Computed values

compound; space group; system; functional; remark; result; experimental value
SiGe; P-3m1; -; r²SCAN; doubtful: it includes the strain energy of another functional's geometry; formation energy per atom 0.03 eV/atom; -
W; Im-3m; -; PBEsol; -; compression modulus 324 GPa; bulk modulus = 323 GPa
TiSi; Cmmm; +4.5% biaxial strain in the (010) plane; RPBE; -; mean atomic volume 15.0 Å³ per atom; -
wurtzite AlSb; -; biaxial ε∥ = -0.5%, (11-20) plane; GW (G₀W₀@PBEsol); -; theoretical band gap 1.46 eV; unstrained AlSb (zincblende, F-43m): band gap = 1.63 eV
Ba2ZnOsO6; Fm-3m; at 3 GPa; HSEsol; -; theoretical band gap 0.00 eV; -
Ge3C5; P-43m; -; PET-OMat-S (machine-learned potential); -; lowest Γ-point phonon frequency excluding acoustic modes (imaginary reported as negative) 240.7 cm-1; -
MgTe; F-43m; -; r2SCANh; -; theoretical band gap 3.62 eV; band gap = 3.4 eV (zincblende, direct, low temperature)
Ti5Nb5Ge6; Amm2; +1.2% [100] uniaxial strain; PBEsol; -; "cell parameter a 5.325 angstrom; unit-cell edge length b 13.09 angstrom; c 7.596 angstrom; D_calc 7.148 g/cm³; mean NN distance 2.586 angstrom; shortest bond length from Ge to its first coordination sphere 2.550 angstrom"; -
W4Se7S; Cm; -; PBE+D3(BJ); -; harmonic average of the effective mass of holes over crystal directions 0.809 m0; -
InAlSb2; R3m; biaxial ε∥ = +0.75%, (0001) plane; SCAN; -; theoretical band gap 0.54 eV; -
MoSTe; P63mc; -; r2SCAN+D3(BJ); -; "D_calc 6.693 g/cm³; mean NN distance 2.519 angstrom; cell parameter a 3.346 angstrom; c 13.08 angstrom; average of the 6 shortest interatomic distances from the Mo site 2.566 angstrom"; -
L12 Ni3Si; -; P = 5 GPa; r²SCAN; -; mean Fermi speed 1.748 10⁵ m/s; -